DFT results

WMo3N4 (P-3m1) by PET-MAD-S 1.6 (machine-learned potential) => isotropic shear modulus μ (Hill approximation) 171.3 GPa, E_VRH 432.4 GPa, elastic stiffness constant C11 460.0 GPa, elastic stiffness constant C12 200.1 GPa, elastic stiffness constant C13 211.5 GPa, elastic stiffness constant C33 572.9 GPa
NiAl (R-3m), starting model isostructural with CuPt by PET-OMAD-S (machine-learned potential) => isotropic shear modulus μ (Hill approximation) 60.82 GPa, E_VRH 159.0 GPa, elastic stiffness constant C11 218.2 GPa, elastic stiffness constant C12 95.52 GPa, elastic stiffness constant C13 70.97 GPa, elastic stiffness constant C33 335.1 GPa; vs experiment: NiAl (Pm-3m): shear modulus = 71.5 GPa (polycrystal, 295 K); NiAl (Pm-3m): Young's modulus = 188 GPa